Computed values

Calculations on cubic perovskite CsSnCl3 with HSE06, corrected for spin-orbit coupling yield a ΔEf of -1.5 eV/atom.
Calculations on FeI2 (P-3m1) with rev-vdW-DF2 yield a ΔEf of -0.1 eV/atom. As measured, it has a formation enthalpy of -113 kJ/mol (298 K).
With PET-MAD (a learned potential that was trained on r²SCAN), at its own relaxed structure and not DFT's, we obtain for chlorargyrite (AgCl) a ΔEf of -0.6 eV/atom. When it is measured, the formation enthalpy is -30.36 kcal/mol, or -0.6583 eV/atom (298.15 K).
Calculations on orthorhombic SiP (Cmc21) with PET-MAD (a learned potential that was trained on r²SCAN), at its own relaxed structure and not DFT's yield a ΔEf of -0.2 eV/atom. As measured, it has a formation enthalpy of -0.321 eV/atom (298 K).
Calculations on Bi6Cu3S10I (Pnma) with HSE06, corrected for spin-orbit coupling yield a ΔEf of -0.3 eV/atom.
With PBE, we obtain for niobium silicide (Nb5Si3) (I4/mcm) a ΔEf of -0.7 eV/atom. Experiment gives it a formation enthalpy of -516.8 kJ/mol (powder, 298 K, direct synthesis calorimetry).
Calculations on perovskite KCuF3 (I4/mcm) with B3LYP yield a ΔEf of -2.4 eV/atom.
Calculations on sulvanite Cu3VS4 with r2SCAN yield a ΔEf of -0.7 eV/atom.
With revPBE, we obtain for rock-salt EuO a ΔEf of -2.6 eV/atom. Experimentally, it has a formation enthalpy of -592 kJ/mol (298 K).
With AM05, we obtain for thallium lead iodide (TlPbI3) (Cmcm) a ΔEf of -0.6 eV/atom.
Calculations on AuCu3-type TmIn3 with AM05 yield a ΔEf of -0.4 eV/atom.
Calculations on tausonite (SrTiO3) with rVV10 yield a ΔEf of -3.4 eV/atom. In the lab, it shows a formation enthalpy of -397 kcal/mol (perovskite, 298 K).